DFT results

BaRhO3 (barium rhodate) (space group P63/mmc, #194) by r²SCAN -> cell parameter a 5.758 Å, cell length c 4.982 Å, mass density 6.692 g/cm^3, mean nearest-neighbour distance 2.182 Å
Ti5Co6Cu (space group Immm), -1.5% uniaxial strain along [001] by r²SCAN -> cell parameter a 4.048 Å, lattice parameter b 6.183 Å, cell length c 11.86 Å, mass density 7.343 g/cm^3, mean nearest-neighbour distance 2.465 Å, minimum first-shell distance around Ti 2.445 Å
V3FeAl2C2 (space group P3m1, #156), (0001)-plane biaxial strain: +1% by r²SCAN -> cell parameter a 2.919 Å, cell length c 12.72 Å, mass density 5.071 g/cm^3, mean nearest-neighbour distance 2.167 Å, minimum first-shell distance around C 1.978 Å, longest C bond length in the first coordination shell 2.020 Å
Na4GaCl5 (space group C2/m, #12), (001)-plane biaxial strain: +2% by HSE06 -> cell parameter a 13.79 Å, lattice parameter b 4.122 Å, cell length c 9.912 Å, mass density 2.310 g/cm^3, mean nearest-neighbour distance 2.842 Å, minimum first-shell distance around Cl 2.805 Å
BaLaCuS2Se (space group Cmcm, #63), (100)-plane biaxial strain: +1.5% by r²SCAN -> cell parameter a 4.160 Å, lattice parameter b 13.98 Å, cell length c 11.28 Å, mass density 4.888 g/cm^3, mean nearest-neighbour distance 2.612 Å, minimum first-shell distance around La 2.894 Å
ZrS3 (zirconium trisulfide) (space group Cmcm, #63), P = 1.5 GPa by HSE06+D3 -> cell parameter a 5.069 Å, lattice parameter b 17.99 Å, cell length c 3.602 Å, mass density 3.789 g/cm^3, mean nearest-neighbour distance 2.320 Å, minimum first-shell distance around Zr 2.589 Å [experimental value: ZrS3 (monoclinic, P21/m) at ambient pressure: density = 3.66 g/cm³ (298 K)]
In4NAs2Sb (space group R3m), -3% uniaxial strain along [0001] by r²SCAN -> cell parameter a 4.232 Å, cell length c 40.66 Å, mass density 5.886 g/cm^3, mean nearest-neighbour distance 2.477 Å, minimum first-shell distance around Sb 2.727 Å, longest Sb bond length in the first coordination shell 2.788 Å
Cr3IrN (space group Pm-3m, #221) by PBEsol -> cell parameter a 3.770 Å, mass density 11.22 g/cm^3, mean nearest-neighbour distance 2.041 Å [experimental value: a = 3.843 Å (cubic antiperovskite)]
Zr3SiP (space group Cmcm, #63) by PBEsol -> cell parameter a 3.698 Å, lattice parameter b 11.19 Å, cell length c 9.278 Å, mass density 5.759 g/cm^3, mean nearest-neighbour distance 2.533 Å
ZrB (space group Pnma) by r²SCAN -> cell parameter a 6.627 Å, lattice parameter b 3.254 Å, cell length c 5.043 Å, mass density 6.233 g/cm^3, mean nearest-neighbour distance 2.208 Å [experimental value: ZrB (cubic, Fm-3m): density = 6.7 g/cm³ (theoretical density)]
Mg2ZnBN3 (space group P63/mmc) by HSE06 -> cell parameter a 3.453 Å, cell length c 16.46 Å, mass density 3.259 g/cm^3, mean nearest-neighbour distance 1.739 Å, minimum first-shell distance around Mg 2.092 Å, longest Mg bond length in the first coordination shell 2.109 Å
Co3Cu3Sn2 (space group Amm2, #38) by PBEsol -> cell parameter a 4.226 Å, lattice parameter b 5.339 Å, cell length c 9.153 Å, mass density 9.728 g/cm^3, mean nearest-neighbour distance 2.537 Å
CrPt5P (space group P4/mmm, #123), (001)-layered antiferromagnetic order by PBEsol -> cell parameter a 3.894 Å, cell length c 6.844 Å, mass density 16.93 g/cm^3, mean nearest-neighbour distance 2.520 Å
RbUO3Cl (space group P21/m, #11) by r²SCAN -> cell parameter a 7.402 Å, lattice parameter b 4.121 Å, cell length c 8.634 Å, mass density 5.303 g/cm^3, mean nearest-neighbour distance 2.247 Å, β (conventional cell) 104.6 ° [experimental value: a = 7.36, b = 4.113, c = 8.556 Å (single crystal, 296 K, single-crystal X-ray diffraction, on the paper's own axes)]
Fe3In4 (space group C2/m, #12) by PBEsol -> cell parameter a 12.16 Å, lattice parameter b 4.234 Å, cell length c 5.343 Å, mass density 8.170 g/cm^3, mean nearest-neighbour distance 2.584 Å, β (conventional cell) 112.1 °
P2Br3I3 (space group P-6, #174), P = 3 GPa by r2SCAN+D3(BJ) -> cell parameter a 6.619 Å, cell length c 6.154 Å, mass density 4.852 g/cm^3, mean nearest-neighbour distance 2.422 Å, mean P-site bond distance (CN = 3) 2.422 Å